DFT results

| Compound | Symmetry | observed | Method | Remark | Mean atomic volume [Å^3/atom] |
|---|---|---|---|---|---|
| Al₂SnTe | I4̄2d, no. 122 | - | HSE06 | - | 30.2 |
| CsI₂F | P4/mmm, no. 123 | - | r²SCAN | - | 38.8 |
| Ta₂Re₅ | C2/m, no. 12 | - | r²SCAN | - | 15.6 |
| Ti₂TaMo₃ | P3m1, no. 156 | - | EAM (force field) | - | 16.6 |
| BaSiF₆ | Fm3̄m, no. 225 | BaSiF6 (R-3m): volume 13.08 Å³/atom (diffraction) | r²SCAN+D4 | - | 19.5 |
| Rb2ReBr6 | Fm-3m | - | PBEsol | not the ground state | 31.6 |
| GeSb₃ | R3̄m, no. 166 | - | r²SCAN+SOC | - | 29.0 |
| Mg₅AgSn₄ | P4/mmm, no. 123 | - | r²SCAN | - | 22.4 |
| In6PSb5 | Pmm2 | - | MACE-MPA-0+D3(BJ) (machine-learned potential) | - | 33.0 |
| Y₄InGaO | Pm, no. 6 | - | r²SCAN | - | 25.5 |
| MgHfO₃ | R3̄, no. 148 | - | SCAN | - | 11.2 |
| CrAlF₆ | R3̄, no. 148 | - | PBEsol | - | 11.4 |
| KNaLiRhH₆ | F4̄3m, no. 216 | - | PBEsol | - | 10.5 |
| Ga₂Al₂AsSb₃ | Cm, no. 8 | - | PBEsol | - | 27.5 |
| Ti₇NbMo₂Ni₂ | I4mm, no. 107 | - | HSEsol | - | 14.9 |
| Ca2Pb4TeSe3S2 | Pmm2 | - | HSE06 | - | 28.5 |
| V3Mo2Ru | Cmmm | - | r²SCAN+D3(BJ)-ATM | - | 13.9 |
| KZrF5 | Immm | KZrF5 (P-1): volume 13.64 Å³/atom (293 K, diffraction) | HSE06 | - | 20.6 |
| LaYMg₂Cd₄ | P4/mmm, no. 123 | - | HSE06 | - | 24.5 |
| NbO-type WN | - | WN (P-6m2): volume 10.23 Å³/atom (diffraction) | r²SCAN | - | 11.5 |
| Zn₆Cd₂SeTe₇ | Pmm2, no. 25 | - | PBEsol | - | 28.7 |
| Ir2PdNi | R-3m | - | PBEsol | - | 13.3 |
| Ag₂TeI₄ | I4/m, no. 87 | - | SevenNet-l3i5 (machine-learned potential) | doubtful: it relaxed to a cell whose proportions differ from the given one's by over 8% | 44.3 |
| TiNi₅ | F4̄3m, no. 216 | - | SevenNet-l3i5 (machine-learned potential) | - | 11.7 |
| TaNb₂C₃ | P4/nmm, no. 129 | - | r²SCAN+SOC | - | 11.2 |
| Pb₄SnSeTe₄ | I4mm, no. 107 | - | HSE06 | - | 33.4 |
| Tl2CuCl2Br2 | I4/mmm | - | PBEsol | - | 26.0 |
| CaIrIn₄ | Pmma, no. 51 | - | PBEsol | - | 22.7 |
| Au₅Ni₄ | I4/mmm, no. 139 | - | EAM (force field) | - | 14.5 |
| MnFePt₂Ni₈ | C2/m, no. 12 | - | PBEsol | - | 11.5 |
| Mg₃SbAs₅ | Cc, no. 9 | - | r²SCAN | - | 22.8 |
| BaFeP | P4/nmm | - | PBEsol | - | 23.7 |